First-principles data

Crystal  Space group  System  experiment  Method  Remark  Result
WMoSi4  Cmme  (110) surface, 5.9 Å film  -  DFT (r2SCAN)  -  computed band gap 0.00 eV
M'-YTaO4  P2/c  neutral Y vacancy, 24-atom cell  -  HSE06@PBE  doubtful  net spin moment of the cell 3 μB
AlGaNP  Pmm2  neutral gallium-on-phosphorus antisite defect (GaP), 32-atom supercell  -  DFT (LDA)  -  density of states within about 0.4 eV of the Fermi level 0.151 states/eV per atom
S$_{7}$SeSn$_{3}$Ti  Cm  neutral tin vacancy (VSn) (next to 6 S), 24-atom supercell, elemental reference states  -  PET-OMAD-S+D3(BJ) (machine-learned potential)  -  formation energy 2.75 eV
C$_{2}$SiV  P3m1  -  -  PET-MAD-S 1.6 (machine-learned potential)  -  formation energy -0.11 eV/atom
Co$_{3}$CuTaW  R3m  neutral tantalum vacancy (VTa), 24-atom supercell  -  DFT (LDA)  -  density of states within about 0.4 eV of the Fermi level 1.264 states/eV per atom
GeSiTi  Fdd2  -  -  PET-OMat-S (machine-learned potential)  -  volume 15.2 Å³/atom
Al$_{4}$F$_{3}$N$_{3}$  C2  (100) face, d$_{slab}$ = 16.4 Å  -  DFT (PBEsol)  -  computed band gap 1.57 eV
LaTe2  Pma2  (100) surface, 11.3 Å film  -  DFT (PBEsol)  -  surface energy 0.73 J/m2
thortveitite-type Mg$_{2}$O$_{7}$P$_{2}$  -  (110) face, d$_{slab}$ = 5.0 Å  -  DFT (PBEsol)  -  mean distance to the nearest neighbour 1.626 Å; distance between the film's outermost nuclei 3.958 Å; shortest distance between two atoms 1.523 Å
Hf$_{2}$S$_{5}$SeZr  P3m1  sulfur-site arsenic (AsS) (site 4 of 5), site fraction 1/20  -  hybrid DFT (HSE06)  -  computed widest gap near the Fermi level 0.421 eV; computed gap between filled and empty levels 0.000 eV
HfTiO4  C2/m  (100) surface, 15.1 Å film  -  DFT (LDA)  -  computed smallest direct gap 2.312 eV
HgNa$_{2}$O$_{2}$  I4/mmm  (110) face, d$_{slab}$ = 7.4 Å  -  PBE0@PBE  -  computed smallest direct gap 4.282 eV
omega-phase Zr  -  -  Zr (Im-3m): volume = 23.72 Å³/atom (diffraction)  ADP (force field)  -  volume 22.7 Å³/atom
C$_{3}$Hf$_{2}$NZr$_{2}$  R-3m  neutral carbon vacancy (VC) (next to 3 Hf and 3 Zr), 32-atom supercell  -  MS2  -  density of states within about 0.4 eV of the Fermi level 0.206 states/eV per atom
BCoFe  Fmmm  (110) face, d$_{slab}$ = 7.1 Å  -  PW91  -  work function 4.51 eV